First-principles data

bcc antimony; SCAN; density of states within about 0.2 eV of the Fermi level 0.583 states/eV per atom; mean Fermi velocity 14.96 10⁵ m/s
Li in Im-3m; MS2; density of states within about 0.2 eV of the Fermi level 0.459 states/eV per atom; mean Fermi velocity 8.757 10⁵ m/s; Drude plasma energy (mean over directions) 6.870 eV; resistivity times mean free path, ρλ (mean over directions) 9.414 10⁻¹⁶ Ω m² [measured: plasma energy 6.4 eV (by fitting optical data)]
Li$_{4}$Mg in C2/m, monoclinic, under biaxial strain of -1.5% in the (001) plane; rev-vdW-DF2; density of states within about 0.2 eV of the Fermi level 0.478 states/eV per atom; energy relative to the unstrained cell 1.023 meV/atom; mean in-plane stress, positive in tension -0.510 GPa
Mn2OS in P-6m2, at 10 GPa; DFT (PBEsol); density of states within about 0.2 eV of the Fermi level 0.621 states/eV per atom; mean Fermi velocity 2.842 10⁵ m/s; spin polarisation near the Fermi level -49.56 %; largest spin moment on one atom 2.105 μB
AuCuIn$_{2}$Sn$_{4}$ in P$\bar{3}$m1, trigonal, under biaxial strain of -0.8% in the (10$\bar{1}$0) plane; r2SCAN meta-GGA; density of states within about 0.2 eV of the Fermi level 0.343 states/eV per atom; energy relative to the unstrained cell 0.646 meV/atom; mean in-plane stress, positive in tension -0.494 GPa
Ni2TlS2 in I4/mmm; r2SCAN meta-GGA; density of states within about 0.2 eV of the Fermi level 0.930 states/eV per atom
HgLi$_{3}$ in Pm$\bar{3}$m, cubic; DFT (PBEsol); density of states within about 0.2 eV of the Fermi level 0.365 states/eV per atom; mean Fermi velocity 8.214 10⁵ m/s; shear modulus (Hill average) 13.70 GPa; Young's modulus (Hill average) 35.19 GPa; elastic constant C11 35.83 GPa; elastic constant C12 22.86 GPa
rock-salt ScP in Fm-3m; DFT (PBEsol); density of states within about 0.2 eV of the Fermi level 0.133 states/eV per atom